DFT results

At the PBE level, CdTe (+1.6% strain applied along the [001] axis) shows a ΔE vs. the undeformed cell of 0.641 meV per atom and a stress along the uniaxial loading direction (positive for tension) of 0.391 GPa.
At the r²SCAN+rVV10 level, Bi₂Pt (I4/mmm) (+2% (001) biaxial strain) (remark: doubtful) shows a ΔE vs. the undeformed cell of 5.369 meV per atom.
According to r2SCAN, SnLa₂N₂S₂ (P6̄m2) (at 1 gigapascals) has an atomic volume of 20 Å³ per atom.
According to PBE, AlInCdO₄ (R3m) (-2% strain applied along the [0001] axis) (remark: doubtful: the differences between the cells may be largely numerical noise or rounding) has a reciprocal of the direction-averaged inverse hole effective mass of 3.242 mₑ.
At the LDA level, AlIn₃P₃Sb (Amm2) shows a shear sound speed (polycrystalline) of 2.630 km/s and a Debye temperature from elastic wave velocities of 296.2 K.
In the lab, CoSe (P63/mmc) at ambient pressure shows a volume of 15.12 Å³/atom (diffraction). According to PBEsol, CoSe (Fm3̄m) (at 3 gigapascals) has an atomic volume of 14 Å³ per atom.
According to PET-OMAD-S+D3(BJ) (machine-learned potential), Sb4S3Se3 (Pm) (-1.2% biaxial strain in the (001) plane) has an atomic volume of 23 Å³ per atom.
According to PET-OMat-S (machine-learned potential), IrVSi (P6̄2m) has an atomic volume of 14 Å³ per atom.
At the RPBE level, NbTa₂VS₈ (Pmmm) (-3% (001) biaxial strain) shows a net spin moment of 0.1 μB/atom.
At the PBEsol level, Ca₂Ge (P6₃/mmc) shows a length of lattice vector a of 5.074 Å, a lattice constant c of 6.928 Å, a density of 3.285 g/cc, a mean nearest-neighbour distance of 3.087 Å, a shortest Ca nearest-neighbour distance of 2.929 Å and a maximum first-shell bond length around calcium of 3.464 Å.
According to r2SCAN, Bi₂Ba₂O₅ (P2₁/c) (+2.4% equibiaxial strain in (001), other strain components zero) has a reciprocal of the direction-averaged inverse hole effective mass of 1.569 mₑ, a ΔE vs. the undeformed cell of 8.825 meV per atom and a direction-averaged in-plane stress σip (positive for tension) of 3.284 GPa.
According to LDA, AuCu3Ge4 (P2/m) (+3% uniaxial strain along [100]) has a theoretical band gap of 0.0 eV.
According to SevenNet-0 (machine-learned potential), alpha-VNaO₃ (+1% (100) biaxial strain) has a ΔE vs. the undeformed cell of 0.526 meV per atom and a direction-averaged in-plane stress σip (positive for tension) of 0.546 GPa.
When CuLaOS (P4/nmm) is measured, the band gap is 3.1 eV. At the HSE06 level, CuLaOS (P4/nmm) shows a theoretical band gap of 2.9 eV.
Experiment gives PdFe (alloy, Fm-3m) a saturation moment per atom of 1.685 μB (magnetic induction). According to PBEsol, PdFe (R3̄m) has a net spin moment of 1.6 μB/atom.
Experiment gives unstrained ZnIn2Te4 (I-4) a smallest direct gap of 1.87 eV (reflectivity). At the HSE06@PBE level, ZnIn2Te4 (I-4) (+1.6% biaxial strain in the (001) plane, other dimensions held) shows a theoretical smallest direct gap of 1.396 eV.
According to rSCAN, ScGa₃O₆ (R3) has a theoretical smallest direct gap of 4.167 eV.
According to PET-OMAD-S (machine-learned potential), In4P3N (P-43m) has an E_form of -0.1 eV atom⁻¹.
According to PET-OMAD-S (machine-learned potential), K2LiSb (Cmcm) has a modulus of rigidity (Hill average) of 8.32 GPa, a Young's modulus (Voigt–Reuss–Hill average) of 21.04 GPa, a Poisson's ratio from the Hill-averaged bulk and shear moduli of 0.264, a vL (polycrystal) of 3.225 km/s, a shear sound speed (polycrystalline) of 1.825 km/s and a Debye temperature from elastic wave velocities of 185.8 K.
At the PBEsol level, In3AlN4 (R3m) (-1% biaxial strain in the (10-10) plane) shows a ΔE vs. the undeformed cell of 2.431 meV per atom and a direction-averaged in-plane stress σip (positive for tension) of -2.631 GPa.
At the HSEsol level, BiTl₂SbSe₄ (C2/m) (+2% (010) biaxial strain) (remark: doubtful: the gap is so narrow that the bands may be crossed or inverted) shows a theoretical smallest direct gap of 0.043 eV.
According to BLYP, MgScS2I (I-4m2) (+1.5% biaxial strain in the (001) plane) has a ΔE vs. the undeformed cell of 1.831 meV per atom and a direction-averaged in-plane stress σip (positive for tension) of 0.719 GPa.
In experiments on FeLaO3 (orthorhombic perovskite, Pnma), the saturation moment per atom is 0.0088 μB (single crystal, in a saturating field, weak ferromagnetic moment of canted antiferromagnet). According to TPSS, FeLaO₃ (Pm3̄m) has a net spin moment of 0.5 μB/atom.
According to PBEsol, Pb2ZrTiO6 (P4/mmm) has an atomic volume of 13 Å³ per atom.
At the PBEsol level, IrMo₃ (Pm3̄n) (+2.4% (001) biaxial strain) shows an atomic volume of 16 Å³ per atom.
At the EAM (force field) level, Cu₃Co (Cmmm) shows an atomic volume of 12 Å³ per atom.
According to CHGNet 0.3.0 (machine-learned potential), Ti₂La₃N₃O₄ (I4̄m2) (-1.5% (001) biaxial strain) has an atomic volume of 13 Å³ per atom.
In the lab, PbSe (Fm-3m) shows a band gap of 0.28 eV (cubic, direct). According to GW (G0W0@PBE), rock-salt PbSe (Fm3̄m) has a theoretical band gap of 0.6 eV.
According to HSE06@PBE, In₄ZnCdO₈ (F4̄3m) has a theoretical band gap of 2.6 eV.
At the r2SCAN level, CuAu-ordered GaAlN2 (P-4m2) shows an E_form of -1.2 eV atom⁻¹.
In the lab, SbAs (R3m) shows a = 4.066, c = 10.889 Å (single crystal, 295 K, single-crystal X-ray diffraction). In the lab, SbAs (allemontite, R-3m) shows a density of 6 g/cm³. At the PBEsol level, SbAs (R3m) shows a density of 6.528 g/cc, a mean nearest-neighbour distance of 2.741 Å, a length of lattice vector a of 4.060 Å, a lattice constant c of 10.52 Å and a Sb-site bond length averaged over the 3 nearest neighbours of 2.741 Å.
At the PBEsol level, Ta3CN2 (Amm2) shows an E_form of -1.0 eV atom⁻¹.